- CuAu-ordered copper indium telluride [#115]: HSE06 calculated electronic band gap 0.9 eV [experiment: CuInTe2 (I-42d): band gap = 0.98 eV]